Ag2HgTeBr2 (Cmc2_1, No. 36), (100) surface by r²SCAN+rVV10 (remark: perhaps lowered by a distortion) => surface formation energy 0.29 J/m²
Mn2FeTaO6 (R3, No. 146) by DFT-HSE06 => theoretical minimum direct band gap 2.92 eV, theoretical density 6.62 g cm⁻³, energy relative to the most stable decomposition products 33 meV per atom
Y2Hf2N3 (R-3m, No. 166) by DFT-r2SCAN => formation energy -1.59 eV/atom
Sn3S4 (C2/m, No. 12) by r²SCAN+rVV10 => B_0 40 GPa
AgCd2AlTe4 (I-42m) by DD-RSH-CAM with spin-orbit coupling => theoretical E_g^dir − E_g (DD-RSH-CAM) 0.00 eV
YHfN2 (R-3m, No. 166) by DFT-r2SCAN => theoretical density 9.52 g cm⁻³, energy relative to the most stable decomposition products -17 meV per atom, E_coh per atom 6.99 eV/atom, D(E_F) 0.21 per eV per atom
MnAlB (C2/m), (111) surface by DFT-r2SCAN => workfunction 4.33 eV
gamma-lithium iron(III) oxide (I4_1/amd, No. 141) by DFT-r2SCAN => formation energy -1.91 eV/atom; vs lab value: LiFeO2 (cubic, Fm-3m): formation enthalpy = -769 kJ/mol, or -1.993 eV/atom (298 K)
ScI2Cl (C2/m, No. 12) by r²SCAN+rVV10 => B_0 13 GPa
FeWO4Cl (P4/nmm, No. 129) by HSE06+D3 => formation energy -1.82 eV/atom
Zn4Si2O7(OH)2 (Cm, No. 8) by DFT-r2SCAN => modulus of elasticity in shear 27 GPa, modulus of elasticity 72 GPa
Li2CdSiS4 (Pmn2_1, No. 31) by DFT-HSE06 => theoretical minimum direct band gap 3.90 eV; vs lab value: band gap = 3.76 eV
sinhalite (MgAlBO4) by derived from the RPA on the volume (on r²SCAN's orbitals) => ρ_RPA 3.445 g cm⁻³; vs lab value: density = 3.5 g/cm³ (sinhalite)
Co21Ga2B6 (Fm-3m, No. 225), (111) surface by DFT-r2SCAN => surface formation energy 2.21 J/m²
Tl3S2 (P2_1/m, No. 11), (11-1) surface by r²SCAN+rVV10 (remark: perhaps lowered by a distortion) => surface formation energy 0.32 J/m²
BaMg2S3 (Immm), (001) surface by DFT-r2SCAN => surface formation energy 0.59 J/m²
BiMoO4 (Cmcm, No. 63) by DFT-r2SCAN => formation energy -1.83 eV/atom
CaIr2Ge2 (I4/mmm) by DFT-r2SCAN => B_0 131 GPa
CsCl-type VFe by DFT-r2SCAN => theoretical density 7.01 g cm⁻³, energy relative to the most stable decomposition products 55 meV per atom, E_coh per atom 4.72 eV/atom, D(E_F) 0.81 per eV per atom
Sr2Ca2Sb2O (I4/mmm, No. 139) by r²SCAN+rVV10 => V/N 27.4 Å3/atom
VCo2B4 (Immm, No. 71) by r²SCAN+DMFT at 600 K with a fixed double counting, paramagnetic => DMFT-calculated electronic gap of the paramagnet 0.0 eV, DMFT mass enhancement 1.24, instantaneous local moment from dynamical mean-field theory 1.736 μB, DMFT local moment m_loc on long timescales 0.08 μB
MnFe4Ga (P-1, No. 2), (001) surface by DFT-r2SCAN => workfunction 3.79 eV
RbAg2FeV2O8 (P-3, No. 147) by r²SCAN+U => modulus of elasticity in shear 35 GPa, modulus of elasticity 94 GPa
BiSbTe3 (R3m, No. 160) by rev-vdW-DF2 => theoretical density 7.01 g cm⁻³, energy relative to the most stable decomposition products 1 meV per atom
Cd2Ge2As3P (C2) by DFT-r2SCAN => V/N 24.5 Å3/atom
Tb2C2Te (C2/c, No. 15) by DFT-r2SCAN => formation energy -0.94 eV/atom
dimorphite (tetraarsenic trisulfide) by r²SCAN+rVV10 => B_0 11 GPa; vs lab value: bulk modulus = 17 GPa (β, 298 K, isothermal)
Fe2Ni (P-3m1, No. 164) by DFT-r2SCAN => maximum local moment m_max 2.92 μB, volume magnetization μ_0M 2.14 T, magnitude of the spin polarisation P at the Fermi energy 72 %, energy of the lowest non-ferromagnetic order relative to the ferromagnetic state 58 meV per magnetic atom
AgInI4 (P2/c, No. 13) by r²SCAN+rVV10 => first-step mass loss due to I release 17.4 %
Ag2CdGeS4 (Pmn21) by r²SCAN+rVV10 => V/N 22.6 Å3/atom
KSbS2 (C2/c) by AFQMC on cohesion (with the RPA's size correction) => E_coh (AFQMC) 3.275 eV/atom, correlation share of E_coh 50 %
chalcopyrite zinc tin arsenide (I-42d, No. 122), (001) surface by r²SCAN+rVV10 => surface formation energy 0.88 J/m²